Calculated properties

| crystal | space group | case | theory | remark | result | measured |
|---|---|---|---|---|---|---|
| Co5Al4Ge | P4/mmm | +1% uniaxial strain along [001], other dimensions held | PBEsol+DMFT | - | maximum dynamically screened moment of a d shell in the paramagnetic state 0.298 μ_B; max. instantaneous d moment 1.350 μ_B; quasiparticle mass renormalization 1.513 | - |
| Nb2W3Mo4 | P-3m1 | -0.5% biaxial strain in the (0001) plane | PET-MAD-S 1.6 (machine-learned potential) | - | V/N 16.2 Å³ per atom | - |
| 1T-NbSe2 | - | at 2 GPa | GFN1-xTB (tight binding) | - | V/N 16.8 Å³ per atom | NbSe2 (P-6m2) at ambient pressure: volume = 21.56 Å³/atom (diffraction) |
| Si4Ge3Sn | Cm | - | PET-OMAD-S (machine-learned potential) | - | V/N 23.4 Å³ per atom | - |
| δ-AuSn | P63/mmc | +2.4% biaxial strain in the (0001) plane | r²SCAN | - | V/N 23.7 Å³ per atom | unstrained AuSn (P63/mmc): volume = 22.35 Å³/atom (diffraction) |
| CuAl2AsSe2 | I-4m2 | - | GGA-PBEsol | - | elastic Debye temperature θ_D 318.3 K | - |
| TiN | P-62m | - | SevenNet-0 (machine-learned potential) | - | V/N 10.5 Å³ per atom | TiN (Fm-3m): volume = 9.51 Å³/atom (diffraction) |
| PdPtH6 | R-3 | - | r2SCAN+SOC | - | V/N 8.5 Å³ per atom | - |
| Hf5Hg | P4/mmm | - | r²SCAN | - | V/N 21.9 Å³ per atom | - |
| MoP2 | Cmc21 | +4.5% shear strain between [001] and [010] | GGA-PBEsol | doubtful | λ 0.181; electronic MFP λ_e (T = 300 K) 15.88 nm | - |
| Be3Zn3S5Se | P3m1 | -2% biaxial strain in the (0001) plane | r2SCAN+D3(BJ) | - | mean clamped-ion dielectric constant 5.385; orientationally averaged refractive index in the long-wavelength limit 2.321; optical birefringence (extraordinary minus ordinary) 0.060 | - |
| Mg4TeSe3 | Pm-3m | -1% biaxial strain in the (111) plane | HSE | - | calculated bandgap energy 1.98 eV | - |
| In2Al3N5 | R-3m | - | MACE-MPA-0 (machine-learned potential) | - | E_f -0.53 eV/atom | - |
| Ta4W2Mo3 | P-3m1 | - | r²SCAN | - | E_f -0.15 eV/atom | - |
| KGeH3 | P21/m | - | GGA-PBEsol | - | E_f -0.15 eV/atom | - |
| delafossite ScCuO2 | R-3m | - | PET-OMAD-S (machine-learned potential) | - | lowest ω_opt(Γ) (< 0 if imaginary) 116.7 cm-1 | - |
| ZrTa2Rh9 | P-3m1 | - | GGA-PBEsol | - | polycrystalline longitudinal sound velocity 6.037 km s⁻¹; polycrystalline transverse sound velocity 3.434 km s⁻¹; elastic Debye temperature θ_D 466.9 K | - |
| CsHS | I4mm | - | HSE | - | calculated bandgap energy 3.95 eV | - |
| HfZrCB | P4/mmm | - | r²SCAN | - | density of states within about 0.2 eV of the Fermi energy 0.347 states/eV per atom; avg. Fermi velocity v_F 7.031 10⁵ m/s; Voigt–Reuss–Hill shear modulus 131.3 GPa; Young's modulus (Voigt–Reuss–Hill average) 323.8 GPa; second-order elastic constant C11 364.1 GPa; second-order elastic constant C12 149.6 GPa | - |
| V2CGe | R3m | - | SG4 | - | resistivity–mean free path product in the basal plane 9.697 10⁻¹⁶ Ω m²; ρ_0λ along c 13.86 10⁻¹⁶ Ω m²; energy relative to the P63/mmc phase 25.84 meV atom⁻¹ | - |
| ZnCd2HgSe4 | Pmm2 | - | HSE | - | calculated bandgap energy 1.16 eV | - |
| Ga2NAs | P3m1 | +1% biaxial strain in the (0001) plane | r²SCAN | - | V/N 16.9 Å³ per atom | - |
| Ga2S5 | C2/m | - | r2SCAN+D3(BJ) | - | mass per unit volume 3.340 g/cc; mean nearest-neighbour (NN) spacing 2.269 Å; unit-cell parameter a 11.96 Å; b-axis lattice constant 3.549 Å; lattice parameter c 8.646 Å; ∠(a, c) of the conventional cell 125.7 degrees | - |
| PtPdCu6 | P4/mmm | on the lattice of PtNiCu6 | r²SCAN | - | intrinsic resistivity at 300 K 2.7 μΩ-cm | - |
| Al4P3As | R-3m | - | r2SCAN+rVV10 | - | V/N 16.5 Å³ per atom | - |
| CaNb2O6 | C2/m | +1% biaxial strain in the (001) plane | vdW-DF | - | V/N 14.7 Å³ per atom | unstrained CaNb2O6 (Pbcn): volume = 12.41 Å³/atom (diffraction) |
| TiNiCu | I4mm | - | GGA-PBEsol | - | density of states within about 0.2 eV of the Fermi energy 0.477 states/eV per atom; avg. Fermi velocity v_F 3.488 10⁵ m/s | - |
| L10 FePt | - | at 3 GPa | OFR2 | - | density of states within about 0.2 eV of the Fermi energy 0.599 states/eV per atom; avg. Fermi velocity v_F 5.504 10⁵ m/s; spin polarization near E_F -37.93 %; largest single-site spin moment (m_max) 2.939 μ_B | FePt (P4/mmm): ordered moment = 2.8 μB (for Fe, by neutron diffraction, on a bulk sample) |
| RbNaS | P4/nmm | - | AM05 | - | calculated bandgap energy 2.39 eV | - |
| Mg2Zn3S2Te3 | R3m | - | PET-OMat-S (machine-learned potential) | - | lowest ω_opt(Γ) (< 0 if imaginary) 16.73 cm-1 | - |
| In4P3Bi | P-43m | - | revTPSS | - | V/N 28.7 Å³ per atom | - |
| InAl3P2Sb2 | Amm2 | - | GGA-PBEsol | - | V/N 25.8 Å³ per atom | - |